| crystal | space group | system | functional | remark | result | experiment |
|---|---|---|---|---|---|---|
| marokite (CaMn₂O₄) | - | - | r2SCAN+rVV10 | - | cohesive energy 5.49 eV per atom | - |
| Fe₂B₂O₅ | P1̄ | - | PBE | - | volume 9.9 Å³ per atom | - |
| inverse Heusler Fe₂CoGa | - | - | HSEsol | - | formation energy -0.10 eV per atom | - |
| NaYbP₂S₆ | P1̄ | - | r2SCAN | - | cohesive energy 3.74 eV per atom | - |
| Fe₃Al₂Si₄ | Cmcm | - | HSE06 | - | calculated band gap 0.00 eV | - |
| ZrAu2 | I4/mmm | - | PBEsol | - | lattice constant a 3.542 Å; lattice constant c 8.730 Å | a = 3.53 Å (MoSi2 type) |
| Tl₄PbTe₃ | I4/mcm | on the r2SCAN+rVV10 structure | G0W0 and the Wannier-Mott model, for the lowest exciton, which may be dark or indirect | with the binding by the Wannier–Mott model | calculated optical gap 0.62 eV | band gap = 0.19 eV (tetragonal, single crystal, ellipsometry / UV-vis diffuse reflectance) |
| AgAuTe4 | P2/c | - | OFR2 | - | formation energy -0.08 eV per atom | - |
| Y3Fe5O12 | Ia-3d | - | PBE0 | - | lattice constant a 12.367 Å | a = 12.376 Å |
| XA-type Fe₂CoSi | - | - | LAK | - | formation energy -0.14 eV per atom | - |
| 1T-ZrS₂ | P3̄m1 | - | HSE06+D3 | - | formation energy -1.75 eV per atom | formation enthalpy = -577.39 kJ/mol (α, 298 K) |
| alpha-Li₃N | - | on the r2SCAN structure | HISS | - | calculated band gap 2.57 eV | band gap = 2.18 eV (hexagonal alpha-Li3N, single crystal, optical measurement) |
| Sr₂SnS₃F₂ | Pnma | - | HSE06 | - | calculated least direct gap 3.28 eV | - |
| Ca2InNbO6 | P21/c | - | r2SCAN | - | calculated least direct gap 4.24 eV | - |
| orthorhombic CsPbBr3 | Pnma | - | PBE+D3 | - | bulk modulus 18 GPa | bulk modulus = 15.5 GPa |
| CsSmCdSe3 | Cmcm | - | HSEsol | - | lattice constant a 4.286 Å; lattice constant b 15.882 Å; lattice constant c 11.158 Å | a = 4.3, b = 15.779, c = 11.201 Å (153 K, diffraction, on the paper's own axes) |